We ran SevenNet-l3i5+D3(BJ) (machine-learned potential) on Zn3ScGaO6 (R3m) and found that its average volume per atom is 12.0 Å^3/atom. When Ga2TeSe (R3m) (at 3 GPa) is calculated with LDA, the calculated electronic band gap is 0.00 eV. Measurements on GaTe0.5Se0.5 (alloy, monoclinic, C2/m) find a band gap of 1.8 eV (nanostructure, photoluminescence). We ran GGA-PBEsol on iron monoaluminide (Pm-3m) (+2% [001] uniaxial strain) and found that its lowest optical-branch frequency at the BZ center (negative for an imaginary mode) is 353.8 cm⁻¹. We ran GGA-PBEsol on Zr2TaTiSi4 (Pm) (+1% uniaxial strain along [100]) and found that its electronic DOS in a window of about ±0.2 eV centered on the Fermi energy is 0.426 states/eV per atom, its E(ε) − E(0) is 1.387 meV per atom and its uniaxial stress σ (positive in tension) is 2.761 GPa.